Computed values

compound & symmetry & system & functional & volume [Å³ per atom] & experiment \\
\hline
orthorhombic Rh2Ge & Pnma, orthorhombic & - & OFR2 & 13.8 & volume 13.73 Å³/atom (diffraction) \\
tetragonal Sn2CdCaAs4 & I-4, tetragonal & - & r2SCAN+rVV10 & 29.7 & - \\
cubic YAs & F-43m, cubic & - & r2SCAN+rVV10 & 33.2 & YAs (Fm-3m): volume 24.21 Å³/atom (diffraction) \\
Ca2Pd2Al & C2/c & - & r2SCAN meta-GGA & 21.7 & - \\
cubic TiCu3S4 & P-43m, cubic & - & r2SCAN meta-GGA & 20.2 & - \\
tetragonal TiScAs & I4/mmm, tetragonal & - & r2SCAN meta-GGA & 17.9 & - \\
Hf12Mo4C15F & R3m & no spin & r2SCAN meta-GGA & 12.0 & - \\
Nb32AsN24 & P4/mmm & no spin & r2SCAN meta-GGA & 12.0 & - \\